crystal	space group	functional	average volume per atom [Å³ per atom]	measured
tetragonal double perovskite GaSr2SbO6	-	DFT-r2SCAN	12	-
Ru2FeGa	P4/mmm	DFT-r2SCAN	13	-
Mn2V3Ge3O	P6_3/mcm, #193	DFT-r2SCAN	13	-
TiMgLi2O4	Pc, #7	DFT-r2SCAN	11	-
OsGdSr2O6	C2/m, #12	DFT-r2SCAN	14	-
HoSF	P4/nmm	DFT-PBE	16	volume 16.11 Å³/atom (diffraction)
NbTa2TiS2	P4mm, #99	r2SCAN+rVV10	17	-
IrOsMo	Ama2, #40	DFT-r2SCAN	15	-